{"compound": "orthorhombic Pb3FeMn2", "space_group": "Cmmm", "method": "PET-OMat-S (machine-learned potential)", "V/N [Å3/atom]": 20}
{"compound": "tetragonal CdBaAsF", "space_group": "P4/nmm", "method": "DFT-PBEsol", "V/N [Å3/atom]": 23}
{"compound": "BiMnO3", "space_group": "C2/c", "system": "spins ferromagnetic", "method": "DFT-PBEsol", "V/N [Å3/atom]": 12}
{"compound": "ilmenite nickel titanate", "space_group": "R-3", "system": "at 12 GPa", "observed": "NiTiO3 (R-3) at ambient pressure: volume = 10.11 Å³/atom (diffraction)", "method": "SevenNet-0 (machine-learned potential)", "V/N [Å3/atom]": 10}
{"compound": "BaFeSb2O6", "space_group": "R3", "method": "DFT-PBEsol", "V/N [Å3/atom]": 16}
{"compound": "orthorhombic MoW3N4", "space_group": "Fmm2", "method": "DFT-r2SCAN", "V/N [Å3/atom]": 10}
{"compound": "trigonal VMoTe4", "space_group": "P-3m1", "system": "biaxial ε∥ = +2%, (0001) plane", "method": "r2SCAN+rVV10", "V/N [Å3/atom]": 27}
{"compound": "monoclinic Sn5GeC4", "space_group": "Cm", "method": "DFT-PBEsol", "V/N [Å3/atom]": 18}
{"compound": "tetragonal Pb2ReMnNd2", "space_group": "P-4m2", "method": "PET-OMat-S (machine-learned potential)", "V/N [Å3/atom]": 25}
{"compound": "tetragonal Ge7Si", "space_group": "P-4m2", "system": "biaxial ε∥ = -2.4%, (001) plane", "method": "Tersoff (force field)", "V/N [Å3/atom]": 22}
{"compound": "monoclinic Ga2K2As3", "space_group": "P21/c", "system": "uniaxially strained by +0.75% along [100]", "observed": "unstrained Ga2K2As3 (P21/c): volume = 25.95 Å³/atom (diffraction)", "method": "DFT-PBEsol", "V/N [Å3/atom]": 26}
{"compound": "monoclinic Sn3STe2", "space_group": "Cm", "method": "N12", "V/N [Å3/atom]": 30}
{"compound": "rhombohedral Hf5C4S", "space_group": "R-3m", "method": "DFT-r2SCAN", "V/N [Å3/atom]": 14}
{"compound": "orthorhombic Ti4CaSrO8", "space_group": "Amm2", "method": "DFT-HSE06", "V/N [Å3/atom]": 11}
{"compound": "tetragonal Mn5WTi4", "space_group": "P4/mmm", "method": "DFT-PBEsol", "V/N [Å3/atom]": 13}
{"compound": "tetragonal FeScC2", "space_group": "P4/nmm", "method": "DFT-PBEsol", "V/N [Å3/atom]": 10}
{"compound": "monoclinic Mg6S5Se", "space_group": "C2/m", "method": "vdW-DF2", "V/N [Å3/atom]": 19}
{"compound": "GeTiO3", "space_group": "P4mm", "system": "at 4 GPa", "method": "OFR2", "V/N [Å3/atom]": 12}
{"compound": "beta-TeO2", "space_group": "Pbca", "system": "-3% biaxial strain in the (001) plane", "observed": "unstrained TeO2 (Pbca): volume = 15.36 Å³/atom (diffraction)", "method": "rev-vdW-DF2", "V/N [Å3/atom]": 15}
{"compound": "hexagonal NiTiSc", "space_group": "P-62m", "method": "DFT-r2SCAN", "V/N [Å3/atom]": 17}
{"compound": "orthorhombic plutonium monosilicide (PuSi)", "space_group": "Pnma", "observed": "volume = 21.85 Å³/atom (diffraction)", "method": "DFT-PBEsol", "V/N [Å3/atom]": 21}
{"compound": "trigonal Ni3PtGe2", "space_group": "P3m1", "method": "DFT-PBEsol", "V/N [Å3/atom]": 13}
{"compound": "NiAgCu2In2", "space_group": "P3m1", "method": "PET-OMat-S (machine-learned potential)", "V/N [Å3/atom]": 16}
{"compound": "V3Mn4Si", "space_group": "Pmmm", "method": "MACE-MPA-0 (machine-learned potential)", "V/N [Å3/atom]": 12}